[DFT (r2SCAN)] AuPd4Mn (C2/m): resistivity times mean free path along worst axis = 14.6 ×10⁻¹⁶ Ω m²
[r²SCAN+rVV10] C22H18Ag4N4O8 (P-1): electrons per atom (filled shells, Ag 4d) = 9.9, band centre from the valence band top (filled shells, Ag 4d) = -1.61 eV, electrons per atom (filled shells, C 2p) = 2.5, band centre from the valence band top (filled shells, C 2p) = -5.51 eV, electrons per atom (filled shells, O 2p) = 4.7, band centre from the valence band top (filled shells, O 2p) = -3.57 eV
[DFT (r2SCAN)] UCu3K2S5 (Cmcm): elastic constant (C11) = 105 GPa, elastic constant (C12) = 23.4 GPa, elastic constant (C13) = 16.1 GPa, elastic constant (C22) = 49.2 GPa, elastic constant (C23) = 20.7 GPa, elastic constant (C33) = 88.0 GPa
[DFT (r2SCAN)] LuCoH3 (Cmcm): nearest neighbours (Co–H) = 1.57 Å, nearest neighbours (Lu–H) = 2.20 Å
[r²SCAN+U] CrCoLi4O6 (C2): hole mass (at 4° from a) = 1.6 m_e, hole mass (along b) = 3.0 m_e, hole mass (at 4° from the normal to the ab plane) = 4.3 m_e
[DFT (r2SCAN)] AlZr6Sb2 (P-62m): resistivity times mean free path along worst axis = 84.3 ×10⁻¹⁶ Ω m²
[r²SCAN+U] PuBa2O5 (C2/c): electrons per atom (filled shells, Ba 5p) = 5.9, band centre from the valence band top (filled shells, Ba 5p) = -11.16 eV, electrons per atom (filled shells, Pu 6d) = 1.6, band centre from the valence band top (filled shells, Pu 6d) = -3.41 eV, electrons per atom (filled shells, Pu 5f) = 4.7, band centre from the valence band top (filled shells, Pu 5f) = -1.98 eV
[r²SCAN+U] Mn3ZnLi2O8 (P2_13): elastic constant (C11) = 209 GPa, elastic constant (C12) = 109 GPa, elastic constant (C44) = 90.3 GPa
[DFT (r2SCAN)] Zn11Ba (I4_1/amd): interband ε2 (0.5 eV) = 57, interband ε2 (0.75 eV) = 59, interband ε2 (1 eV) = 60, interband ε2 (1.25 eV) = 57, interband ε2 (1.5 eV) = 59, interband ε2 (2 eV) = 41
[r²SCAN+U] Li2AcPuO6 (R-3): formation energy = -2.7 eV per atom
[r²SCAN shifted to the HSE06 gap] GaLi2NaSb2 (Pmc2_1): refractive index at 589 nm (along a) = 4.30, refractive index at 589 nm (along b) = 4.39, refractive index at 589 nm (along c) = 4.39
[DFT (r2SCAN)] Al8Au4BaGe (P4mm) (remark: metallic, and in good metals electrons carry most of the heat): bulk over shear modulus = 1.92, longitudinal sound speed = 4.57 km/s, transverse sound speed = 2.53 km/s, mean sound speed = 2.82 km/s, Debye temperature = 312 K, minimum lattice thermal conductivity = 0.74 W/(m K)
[DFT (r2SCAN)] NaTiGeP3O12 (R-3): mean electron effective mass = 42.00 electron masses
[r²SCAN+rVV10] Sn2MgBr6 (C2/m): electrons per atom (filled shells, Sn 5s) = 1.9, band centre from the valence band top (filled shells, Sn 5s) = -4.87 eV, electrons per atom (filled shells, Sn 5p) = 1.5, electrons per atom (filled shells, Br 4p) = 5.5, band centre from the valence band top (filled shells, Br 4p) = -2.25 eV
[DFT (r2SCAN)] Al3Zn4 (P-1): elastic constant (C11) = 179 GPa, elastic constant (C12) = 42.4 GPa, elastic constant (C13) = 46.1 GPa, elastic constant (C22) = 149 GPa, elastic constant (C23) = 75.4 GPa, elastic constant (C33) = 144 GPa
[DFT (r2SCAN)] Mg4IrPtGe2 (P-6m2): formation energy = -0.6 eV per atom
[r²SCAN+U] Cu5Se4O12Cl2 (P2_1/c): volume = 15 Å³ per atom [experiment: volume = 14.88 Å³/atom (293 K, diffraction)]
[DFT (r2SCAN)] SrSi2O5 (Cmce): field gradient Vzz (Sr) = 2.60 ×10²¹ V/m², field gradient's asymmetry (Sr) = 0.51, quadrupole coupling size (Sr) = 19.2 MHz, highest NQR line (Sr) = 3.13 MHz
[r²SCAN+U+rVV10] MnPb2Cl6 (P4_2/mnm): distance to the next valence band of its spin = 0.00 eV
[DFT (r2SCAN)] Ba8IrPdPt2 (Cmmm): nearest neighbours (Ba–Ir) = 3.06 Å, nearest neighbours (Ba–Pt) = 3.12 Å, nearest neighbours (Ba–Pd) = 3.19 Å
[r²SCAN+U] K3Fe2P3O12 (C2/c): hole mass (at 6° from c) = 22 m_e
[r²SCAN+U] LaVP2O8 (C2/m): quadrupole coupling size (V) = 10.6 MHz, highest NQR line (V) = 2.22 MHz, field gradient Vzz (P) = -1.83 ×10²¹ V/m², field gradient's asymmetry (P) = 0.33
[DFT (r2SCAN)] Ga4Ni4Y3 (Immm): nearest neighbours (Ni–Ga) = 2.35 Å, nearest neighbours (Y–Ga) = 3.03 Å, nearest neighbours (Y–Ni) = 3.06 Å
[DFT (r2SCAN)] Bi2SnTi6 (P-62m): bulk modulus = 109 GPa
[DFT (r2SCAN)] Ru2CaRbO8 (P-3m1): plasma frequency = 0.58 eV, rms Fermi velocity = 0.60 ×10⁵ m/s, resistivity times mean free path = 93.4 ×10⁻¹⁶ Ω m², lowest plasma frequency = 0.39 eV, highest plasma frequency = 0.65 eV, resistivity times mean free path along best axis = 74.1 ×10⁻¹⁶ Ω m²
[hybrid DFT (HSE06)] CoNa3K3F8 (R-3m): calculated band gap = 5.0 eV
[DFT (r2SCAN)] RbYSeO3Cl2 (P-1): mean electron effective mass = 5.90 electron masses
[DFT (r2SCAN)] LuPu2O6 (Immm): nearest neighbours (Pu–O) = 2.26 Å, nearest neighbours (Lu–O) = 2.31 Å
[DFT (r2SCAN)] Au2BaF8 (I422): formation energy = -2.1 eV per atom
[hybrid DFT (HSE06)] Ce2LaCs3Te6 (C2/m): calculated least direct gap = 2.59 eV
[DFT (r2SCAN)] CdK6O4 (P6_3mc): bulk over shear modulus = 2.25, longitudinal sound speed = 4.41 km/s, transverse sound speed = 2.33 km/s, mean sound speed = 2.61 km/s, Debye temperature = 288 K, minimum lattice thermal conductivity = 0.70 W/(m K)
[r²SCAN+U+rVV10] HgCrCl3 (R-3): nearest neighbours (Cr–Cl) = 2.35 Å, nearest neighbours (Hg–Hg) = 3.43 Å